{"compound": "CaH2", "space_group": "P4/nmm, tetragonal", "method": "r²SCAN", "shear modulus (Hill average) [GPa]": 33.22, "Young's modulus (Hill average) [GPa]": 80.08, "Poisson's ratio (Hill average)": 0.205, "longitudinal speed of sound in a polycrystal [km/s]": 6.822, "transverse speed of sound in a polycrystal [km/s]": 4.154, "elastic Debye temperature [K]": 595.0}
{"compound": "BiBrCaSe2", "space_group": "C2/m, monoclinic", "method": "N12", "mean electron effective mass [electron masses]": 0.30}
{"compound": "1T''-Te2V", "space_group": "C2/m, monoclinic", "system": "strained +5.4% in shear between [100] and [010]", "method": "r2SCAN+D3(BJ)", "density of states within about 0.2 eV of the Fermi level [states/eV per atom]": 0.501, "energy relative to the unstrained cell [meV/atom]": 7.073, "shear stress [GPa]": 1.698}
{"compound": "Cu2SSe3SiZn", "space_group": "P1, triclinic", "method": "GGA-PBEsol", "energy relative to the Cm order with 67% unlike pairs [meV/atom]": -5.316}
{"compound": "Sc3SbTe2", "space_group": "C2/m", "system": "C2/m order", "method": "GGA-PBEsol", "volume [Å³ per atom]": 25}
{"compound": "skippenite (Bi2Se2Te)", "system": "(11-20)-plane biaxial strain: +1.5%", "method": "GFN1-xTB (tight binding)", "energy relative to the unstrained cell [meV/atom]": 2.101, "mean in-plane stress, positive in tension [GPa]": 0.775}
{"compound": "AlCsMgP2", "space_group": "C2/m, monoclinic", "method": "HSE06", "calculated band gap [eV]": 2.3}
{"compound": "GaS", "space_group": "R-3m, rhombohedral", "system": "4 GPa", "method": "r2SCAN+D3(BJ)", "volume [Å³ per atom]": 20, "experiment": "GaS (P63/mmc) at ambient pressure: volume = 21.57 Å³/atom (diffraction)"}
{"compound": "GeO2", "space_group": "I41/amd, tetragonal", "method": "optPBE-vdW", "energy relative to the C2/m structure [meV/atom]": -57.48}
{"compound": "Co6Sc4TaZr", "space_group": "I4/mmm, tetragonal", "method": "HSE12s", "calculated band gap [eV]": 0.0}
{"compound": "Ba2AlNbO6", "space_group": "Fm-3m", "system": "+2% biaxial strain in the (111) plane, other dimensions held", "method": "LAK", "remark": "doubtful: the result may have an error that comes from the set-up or the analysis", "mean electron effective mass [electron masses]": 1.21}
{"compound": "ordered AgIn0.5Ga0.5S2", "space_group": "I-42m, tetragonal", "method": "GGA-PBEsol", "formation energy [eV per atom]": -0.5}
{"compound": "WCl3Br", "space_group": "C2/m", "method": "vdW-DF-C09", "volume [Å³ per atom]": 23}
{"compound": "Bi2O6Sr", "space_group": "P-31m, trigonal", "system": "2.5 GPa", "method": "DD-RSH-CAM", "calculated band gap [eV]": 4.1, "experiment": "Bi2O6Sr (P-31m) at ambient pressure: optical gap = 2.0 eV (diffuse reflectance)"}
{"compound": "CH7Ga3O", "space_group": "P-1, triclinic", "method": "rVV10", "remark": "doubtful", "lattice constant a [Å]": 6.473}
{"compound": "Pt2TaW3", "space_group": "Cmmm, orthorhombic", "method": "optPBE-vdW", "density of states within about 0.2 eV of the Fermi level [states/eV per atom]": 0.596}
{"compound": "La2ScTe", "space_group": "R-3m, rhombohedral", "method": "r²SCAN", "calculated band gap [eV]": 0.0}
{"compound": "NaLi2AcBi2", "space_group": "P-3m1", "method": "GGA-PBEsol", "bulk modulus [GPa]": 36}
{"compound": "BGeSi2", "space_group": "C2/m, monoclinic", "method": "LDA (VWN)", "remark": "doubtful: a label or description may not fit the structure that was computed", "density of states within about 0.2 eV of the Fermi level [states/eV per atom]": 0.436}
{"compound": "VRuCoCd", "space_group": "P4mm", "method": "r²SCAN", "formation energy [eV per atom]": 0.0}
{"compound": "FePd8Cu2", "space_group": "C2/m", "system": "+2% biaxial strain in the (001) plane", "method": "r²SCAN", "calculated band gap [eV]": 0.0}
{"compound": "AlGa2N2P", "space_group": "P3m1, trigonal", "method": "RPA@r2SCAN", "formation energy [eV per atom]": -0.6}
{"compound": "As2Sr3", "space_group": "P-3m1, trigonal", "method": "HSE06", "mean electron effective mass [electron masses]": 0.42}
{"compound": "La2AuHgSi2", "space_group": "P-6m2", "method": "r²SCAN", "density of states within about 0.2 eV of the Fermi level [states/eV per atom]": 0.647}
{"compound": "MoNbSeTe3", "space_group": "P-6m2, hexagonal", "system": "uniaxial [1-100] strain of -1.5%", "method": "rev-vdW-DF2", "density of states within about 0.4 eV of the Fermi level [states/eV per atom]": 0.559, "energy relative to the unstrained cell [meV/atom]": 1.765, "uniaxial stress, positive in tension [GPa]": -1.377}
{"compound": "W3Pt", "space_group": "Pm-3n", "system": "-1% biaxial strain in the (001) plane", "method": "r²SCAN", "density of states within about 0.2 eV of the Fermi level [states/eV per atom]": 0.857, "energy relative to the unstrained cell [meV/atom]": 6.918, "mean in-plane stress, positive in tension [GPa]": -7.182}
{"compound": "Ag2BrCl5V", "space_group": "I4mm, tetragonal", "method": "r²SCAN", "calculated band gap [eV]": 0.0}
{"compound": "Ni2CoGaO6", "space_group": "R3", "method": "HSE06", "largest spin moment on one atom [μB]": 1.624}
{"compound": "AlGaS4Zn", "space_group": "I-4, tetragonal", "method": "r²SCAN", "lattice constant a [Å]": 5.303, "lattice constant c [Å]": 10.38, "density [g/cm³]": 3.302, "mean distance to the nearest neighbour [Å]": 2.276, "shortest distance from Zn to its first shell of neighbours [Å]": 2.342, "longest distance from Zn to its first shell of neighbours [Å]": 2.342}
{"compound": "ordered HgSnAs0.5Sb1.5", "space_group": "C2, monoclinic", "method": "GGA-PBEsol", "density of states within about 0.2 eV of the Fermi level [states/eV per atom]": 0.071}
{"compound": "KMnVF6", "space_group": "P312", "system": "-2% biaxial strain in the (0001) plane", "method": "HSE06", "net magnetic moment [μB per atom]": 0.8}
{"compound": "CGe7Si6", "space_group": "R3m, rhombohedral", "method": "r²SCAN", "lattice constant a [Å]": 3.835, "lattice constant c [Å]": 65.84, "density [g/cm³]": 4.093, "mean distance to the nearest neighbour [Å]": 2.298, "shortest distance from C to its first shell of neighbours [Å]": 1.900, "longest distance from C to its first shell of neighbours [Å]": 1.900}